## Ta5NbSb2 (P-4m2), -2% biaxial strain in the (001) plane
r2SCAN meta-GGA results
out-of-plane strain ε_⊥ for the (001) orientation: 1.210 %

## TaZn2 (Fd-3m), on the lattice of MgZn2
DFT (PBEsol) results
lowest optical phonon frequency at Γ (imaginary shown as negative): 65.05 cm-1

## CdI2-type manganous iodide, at a pressure of 8 GPa
rev-vdW-DF2 results
remark: not the ground state
net spin moment: 1.67 μB per atom

## GaInSeTe (No. 69), uniaxially strained by +1.5% along [010]
DFT (PBEsol) results
unit cell dimension a: 6.499 Å
unit-cell parameter b: 11.51 Å
c lattice constant: 11.56 Å
ρ: 6.010 g/cm^3
average nearest-neighbour interatomic distance: 2.697 Å
smallest first-neighbour distance of gallium: 2.447 Å

## C4PbSi3 (No. 156), uniaxially strained by +1.5% along [11-20], zero transverse strain
AM05 results
energy relative to the unstrained structure: 3.115 meV atom⁻¹
uniaxial stress (tension positive): 5.259 GPa

## ordered Zr0.25Ti0.75O2 (No. 1), same cell size and shape as Hf3ZrO8
DFT (PBE) results
average nearest-neighbour interatomic distance: 1.901 Å
⟨d_NN⟩ (Ti site, 7-fold coordination): 2.183 Å

## KO2Sc (No. 166), (0001) biaxial strain, ε_∥ = +1.6%, ε_⊥ = 0
MACE-MPA-0 (machine-learned potential) results
lowest optical phonon frequency at Γ (imaginary shown as negative): 108.7 cm-1

## 4H-CdI2 (P63mc)
DFT (PBEsol) results
calculated minimum direct band gap: 2.145 eV
expt.: smallest direct gap 3.8 eV (at an unstated temperature, by optical reflectivity, on a single crystal)